Computed values

compound	space group	system	theory	remark	result	experiment
ZrN	P63/mmc	-1.5% biaxial strain in the (11-20) plane, other dimensions held	SCAN	-	electronic density of states near the Fermi level (within about 0.2 eV) 0.246 states/eV per atom; strain-induced change in total energy 11.44 meV per atom; ⟨σ∥⟩ (tension positive) -10.38 GPa	-
AgI	Fm3̄m	-	HSE06@PBE	-	computed minimum direct band gap 3.274 eV	AgI (P63mc): band gap 2.8 eV
GeN₈Si₄Sn	R3m	-	DFT (PBE)	-	a 5.702 Å; unit-cell edge length c 14.27 Å; density ρ 5.154 g/cm³; mean nearest-neighbor separation 1.882 Å	-
As₃In₇PSb₃	Imm2	(001) biaxial strain, ε = -3%	PET-OMAD-S (machine-learned potential)	-	strain-induced change in total energy 10.70 meV per atom; ⟨σ∥⟩ (tension positive) -1.911 GPa	-
AsCdHgI	R3m	(112̄0) biaxial strain, ε = +1.5%	MACE-MPA-0 (machine-learned potential)	-	atomic volume 35.6 Å³ per atom	-
W	Im-3m	-	revPBE	-	atomic volume 16.3 Å³ per atom	volume 15.85 Å³/atom (diffraction)
A15 V3Ge	Pm-3n	-	MACE-MPA-0 (machine-learned potential)	-	ΔHf -0.33 eV atom⁻¹	formation enthalpy -141.2 kJ/mol (cubic, 298 K)
HfN₂Zr	P4/mmm	(001) biaxial strain, ε = -1%	DFT (PBEsol)	without LO-TO splitting	highest optical phonon frequency at Γ 547 cm-1	-